DFT results

Ni-Cu-Ga compound Ni2CuGa (space group P4/mmm, #123) by LDA (VWN) (remark: doubtful) => ⟨vF⟩ 3.816 10⁵ m/s
Li2CdGeSe2Te2 (space group Fmm2) by PBEsol (remark: doubtful) => mh* (harmonic average over directions) 0.688 m_e
VNi2Si3 (space group P-4m2) by r2SCAN => electronic density of states near the Fermi level (within about 0.2 eV) 0.645 states/eV per atom
SnGe (space group Imm2), +1.12% shear strain between [010] and [100] by GFN1-xTB (tight binding) (remark: without LO-TO splitting) => maximum zone-center phonon frequency (no LO-TO splitting) 255 cm⁻¹
Lu2RuNi3 (space group R-3m) by PET-OMat-S (machine-learned potential) => formation enthalpy -0.46 eV atom⁻¹
Zn4O3S (space group I-42m, #121) by r2SCAN (remark: without LO-TO splitting) => maximum zone-center phonon frequency (no LO-TO splitting) 500 cm⁻¹
Ta2NbMn3Co3Ga3 (space group Imm2) by PBEsol => mass per unit volume 11.00 g cm⁻³, mean NN distance 2.539 Å, length of lattice vector a 4.152 Å, lattice constant b 12.46 Å, c-axis lattice parameter 5.872 Å, average bond length from Ta to its 8 closest atoms 2.542 Å
AlB2-type chromium diboride by SCAN => volume 7.8 Å^3/atom; vs measured: volume 7.82 Å³/atom (diffraction)
cesium yttrium indium iodide CsYIn2I6 (space group R3, #146) by MACE-MPA-0 (machine-learned potential) => modulus of rigidity (Hill average) 2.25 GPa, Hill-averaged Young's modulus 6.13 GPa, C11 11.06 GPa, C12 8.42 GPa, C13 4.72 GPa, C33 9.89 GPa
RuGe2 (space group C2/m), +1% uniaxial strain along [100], other dimensions held by r2SCAN (remark: without LO-TO splitting) => maximum zone-center phonon frequency (no LO-TO splitting) 323 cm⁻¹
Hg4CdSe3Te2 (space group Imm2, #44) by SOGGA => volume 30.7 Å^3/atom
mercury lead bromide HgPb2Br4 (space group C2/m, #12) by PBEsol => bulk modulus K 10 GPa
Ga2Al4P3Bi3 (space group P-4m2, #115) by r2SCAN (remark: doubtful: the gap is so narrow that the bands may be inverted) => electron effective mass m* 0.06 m_e
Y2C3N6 (space group C2/m, #12) by PBEsol => modulus of rigidity (Hill average) 45.37 GPa, Hill-averaged Young's modulus 119.5 GPa, Voigt-Reuss-Hill Poisson ratio ν_VRH 0.317, longitudinal acoustic velocity (polycrystalline average) 6.851 km/s, speed of sound (shear waves, polycrystal) 3.549 km/s
Ag-Pt-Cu-Al compound Ag2PtCuAl2 (space group C2, #5) by PBEsol => minimum optical phonon frequency ω_min at the Γ point (imaginary modes negative) 58.40 cm⁻¹
BiSbOS2 (space group P4/nmm, #129), (001) plane strained biaxially by -3% by r2SCAN+D3(BJ) => length of lattice vector a 3.774 Å, c-axis lattice parameter 14.02 Å, mass per unit volume 6.836 g cm⁻³, mean NN distance 2.415 Å, shortest O–X distance (X in the first shell) 2.296 Å, longest center-to-vertex distance in the O coordination polyhedron 2.296 Å
strontium calcium ruthenium phosphide SrCa3Ru4P4 (space group I4mm, #107) by r2SCAN+SOC (remark: doubtful: it includes the strain energy of another functional's geometry) => formation energy referenced to the P4/nmm phases of SrRuP and CaRuP -2.669 meV/atom
Mo2SSe3 (space group P-3m1, #164) by r2SCAN+rVV10 => volume 20.0 Å^3/atom
AlZnAsSe (space group R3m, #160) by PET-OMAD-S (machine-learned potential) => C44 29.32 GPa, Voigt-Reuss-Hill Poisson ratio ν_VRH 0.283, longitudinal acoustic velocity (polycrystalline average) 4.909 km/s, speed of sound (shear waves, polycrystal) 2.699 km/s, θD from elastic constants 316.8 K
Au3PSe4 (space group Pmn2_1, #31) by r2SCAN => electron effective mass m* 0.43 m_e
thallium arsenic selenide (Tl3AsSe3) (space group R3m, #160), at 1.5 GPa by HSE03 => calculated minimum direct band gap 0.859 eV; vs measured: Tl3AsSe3 (R3m) at ambient pressure: band gap 1.3 eV
LiNa3H4Se4 (space group P1, #1) by PBEsol => volume 22.6 Å^3/atom
Li3SbS4 (space group P-43m), +0.5% biaxial strain in the (001) plane by r2SCAN => energy relative to the unstrained structure 0.138 meV/atom, mean biaxial stress (tension positive) 0.201 GPa
Cd3ZnS3Te (space group P3m1), -3% biaxial strain in the (0001) plane by PET-OMat-S (machine-learned potential) => minimum optical phonon frequency ω_min at the Γ point (imaginary modes negative) 23.41 cm⁻¹
VCu2LiSe2S2 (space group P2, #3) by PET-OMat-S (machine-learned potential) => highest zone-center phonon frequency of the computed cell 451.5 cm⁻¹, formation energy referenced to the P-42m phases of LiCu2VSe4 and LiCu2VS4 -3.586 meV/atom
Ru-Rh-Pt compound Ru3Rh2Pt (space group P3m1, #156) by PBEsol => minimum optical phonon frequency ω_min at the Γ point (imaginary modes negative) 66.70 cm⁻¹, phonon-limited basal-plane resistivity at 300 K 9.425 uOhm cm, c-axis resistivity due to electron-phonon scattering at 300 K 19.09 uOhm cm, λ 0.525, electron MFP at 300 K 4.897 nm
Al2Se2S (space group Cm), on the lattice of Ga2Se2S by evGW0@r2SCAN => calculated energy gap 3.51 eV
calcium indium tin oxide CaIn2SnO6 (space group R3, #146), (10-10) plane strained biaxially by +1.5% by PBEsol => energy relative to the unstrained structure 3.947 meV/atom, mean biaxial stress (tension positive) 3.217 GPa
beryllia (BeO) (space group P4_2/mnm, #136) by Tersoff (force field) => volume 7.9 Å^3/atom; vs measured: volume 6.97 Å³/atom (diffraction)
HfRuAl2 (space group F-43m) by WC (remark: doubtful: the gap is so narrow that the bands may be crossed or inverted) => calculated energy gap 0.06 eV
lithium yttrium nickel silicide LiYNiSi (space group F-43m, #216) by AM05 => electron effective mass m* 0.74 m_e
chalcopyrite FeAgSe2 by r2SCAN+rVV10 => volume 23.6 Å^3/atom